When rhombohedral AlAu3Sc4 in R-3m, #166 (pressurized to 3 GPa) is calculated with hybrid DFT (HSE06), the density of states within about 0.2 eV of the Fermi energy is 0.430 states/eV per atom. We ran hybrid DFT (HSE06) on tetragonal MnScAsO in P4/nmm, #129 (-0.5% equibiaxial strain in (001)) and found that its net magnetization is 1.18 μB/atom. When rhombohedral SnPdF6 in R-3, #148 (+1.5% biaxial strain parallel to (0001), zero out-of-plane strain) is calculated with mBEEF, the density of states within about 0.2 eV of the Fermi energy is 0.744 states/eV per atom, the ΔE vs. the undeformed cell is -0.454 meV/atom and the mean in-plane normal stress in the tension-positive convention is 0.330 GPa. We ran hybrid DFT (HSE06) on triclinic Ca2K2IBr5 in P1, #1 and found that its heat of formation is -2.09 eV/atom. When rhombohedral Zn3Mg2S2Te3 in R3m, #160 is calculated with PET-OMat-S (machine-learned potential), the C44 is 4.66 GPa, the ν_H is 0.374, the longitudinal wave velocity of the polycrystalline aggregate is 3.760 km s⁻¹, the polycrystalline transverse sound velocity is 1.688 km s⁻¹ and the Debye temperature from elastic constants is 188.4 K. When monoclinic Ca3PBrI2 in Pm, #6 is calculated with hybrid DFT (HSE06), the calculated E_g is 3.00 eV. When rhombohedral Ca4N2HBr in R-3m, #166 is calculated with TASK, the electron effective mass m* is 0.82 m_0. We ran DFT (r2SCAN) on orthorhombic Cd3MgSe2Te2 in Amm2, #38 and found that its direction-averaged hole mass m_h (harmonic mean) is 0.289 m_0. We ran hybrid DFT (HSE06) on orthorhombic Ti6C in Cmmm, #65 and found that its heat of formation is -0.26 eV/atom. When GeO2 in C2 is calculated with DFT (r2SCAN), the average electronic part of the relative permittivity is 2.606 and the long-wavelength index of refraction (isotropic average) is 1.614. In the lab, GeO2 (P42/mnm) shows an electronic permittivity of 4.1 (in the basal plane). In the lab, GeO2 (amorphous) shows a refractive index of 1.607 (at 589 nm). When hexagonal YNaO2 in P63/mmc, #194 (+2% axial strain in the [11-20] direction) is calculated with DFT-LDA, the static k value is 14.4. We ran DFT (r2SCAN) on tetragonal Mo2Si in I4/mcm, #140 ([100]–[001] shear strain: +1.8%) and found that its density of states within about 0.2 eV of the Fermi energy is 0.725 states/eV per atom, its ΔE vs. the undeformed cell is 2.149 meV/atom and its τ is 2.668 GPa. We ran hybrid DFT (HSE06) on YLu3Zr2P6 in Amm2 (-0.75% biaxial strain in the (010) plane) and found that its atomic volume is 19.9 A^3/atom. When rhombohedral Ga3B2P3Sb2 in R3m, #160 is calculated with DFT (PBEsol), the density of states within about 0.2 eV of the Fermi energy is 0.121 states/eV per atom. When La2YO3 in P-3m1 (-2.4% biaxial strain in the (0001) plane) is calculated with hybrid DFT (HSE06) (remark: without LO-TO splitting), the highest Γ-point phonon frequency is 407 cm-1. We ran DFT (PBEsol) on cubic In4AsBi3 in P-43m, #215 and found that its longitudinal wave velocity of the polycrystalline aggregate is 2.961 km s⁻¹, its polycrystalline transverse sound velocity is 1.497 km s⁻¹ and its Debye temperature from elastic constants is 152.3 K.